DFT results

crystal, space group, case, functional, remark, result, experiment
La3RuSi, "Pm-3m, no. 221", -, PBEsol+DMFT, -, largest local d moment surviving at long times in the paramagnet 0.025 Bohr magnetons; maximum short-time (τ = 0) d-shell moment 1.427 Bohr magnetons; QP mass enhancement 1.011, -
MnRuNi2Al4, "P4/mmm, no. 123", -, r²SCAN, -, net magnetic moment μ 0.34 μ_B/atom, -
rock-salt KBr, "Fm-3m, no. 225", -3% [111] uniaxial strain, GGA-PBEsol, -, lowest zone-center optical phonon frequency (negative if imaginary) 111.5 cm^-1; ⟨ε∞⟩ 2.627; directionally averaged long-wavelength refractive index 1.621; ne − no -0.004, "unstrained KBr (Fm-3m): electronic permittivity = 2.34, refractive index = 1.56 (at 632 nm)"
ordered W0.75Mo0.25SeTe, "Cm, no. 8", -, rev-vdW-DF2, -, calculated Eg 0.85 eV, -
K2HgSnS4, "C2, no. 5", -, MACE-MPA-0 (machine-learned potential), -, lowest zone-center optical phonon frequency (negative if imaginary) 47.69 cm^-1, -
ordered CdS0.5Se0.25Te0.25, "P3m1, no. 156", -, r²SCAN, -, arithmetic mean of the Voigt and Reuss shear moduli 15.33 GPa; Young's modulus E in the Hill approximation 41.89 GPa; elastic constant C11 73.84 GPa; elastic constant C12 43.35 GPa; elastic constant C13 37.73 GPa, -
ordered Sr0.5Ca0.5Y2O4, "F-43m, no. 216", "(001) biaxial strain, ε = -1.6%", SOGGA, -, calculated Eg 3.89 eV, -
Mg2SbAs3, Cmc21, -, GW (G0W0@PBEsol), -, calculated Eg 0.99 eV, -
Ca6Cd2N, Fm-3m, +0.5% biaxial strain in the (111) plane, BEEF-vdW, -, volume per atom 29.8 Å³/atom, -
K2LiGaF6, "Fm-3m, no. 225", -, GGA-PBEsol, -, CBM effective mass 0.66 m₀, -
ordered Sn0.75Si0.75Ge0.5C, "Pmm2, no. 25", -, BEEF-vdW, -, density of electronic states g(E) within roughly 0.4 eV on either side of the Fermi level 0.146 states/eV per atom, -
Ti2Ru7, "Fmmm, no. 69", +1.5% [001] uniaxial strain, HSE06, -, volume per atom 14.4 Å³/atom, -
PbSn2ZnTe4, Pmm2, -, WC, -, volume per atom 29.7 Å³/atom, -
MnCoPd2Ni8, "P-1, no. 2", "(001) biaxial strain, ε = +1.6%", PET-OMat-S (machine-learned potential), -, energy difference ΔE with respect to the unstrained lattice 5.880 meV/atom; mean in-plane normal stress in the tension-positive convention 4.883 GPa, -
WRuCu, "I4mm, no. 107", -, GGA-PBEsol, -, density of electronic states g(E) within roughly 0.2 eV on either side of the Fermi level 0.925 states/eV per atom; mean magnitude of the group velocity on the Fermi surface 2.191 10⁵ m/s, -
Ru6CoNi, Pm-3, -, PBEsol+DMFT, -, calculated Eg 0.00 eV, -
brannerite-type CdV2O6, C2/m, -, PET-MAD-S 1.6 (machine-learned potential), -, volume per atom 11.9 Å³/atom, volume = 12.01 Å³/atom (diffraction)
P2WO6, "C2/m, no. 12", -, GGA-PBEsol, -, volume per atom 14.1 Å³/atom, -
TaW3S5Te3, "P3m1, no. 156", -, rev-vdW-DF2, -, volume per atom 20.9 Å³/atom, -
WC-type ZrTe, -, -3% [1-100] uniaxial strain, HSE06, -, calculated Eg 0.00 eV, -
Gd2NBi, "P4/nmm, no. 129", -, GGA-PBEsol, -, formation enthalpy -1.35 eV/atom, -
C8H5ClP4, "P-1, no. 2", -, r²SCAN+D3(BJ), -, harmonic mean of the directional hole effective masses 2.052 m₀, -
LiEuGe2, "Pnma, no. 62", -, PBE+U, -, largest single-site spin moment (m_max) 6.730 Bohr magnetons, -
Ta2Co3NiSi4, "C222, no. 21", -, WC, doubtful: the smearing may have much effect on the result, largest single-site spin moment (m_max) 0.001 Bohr magnetons, -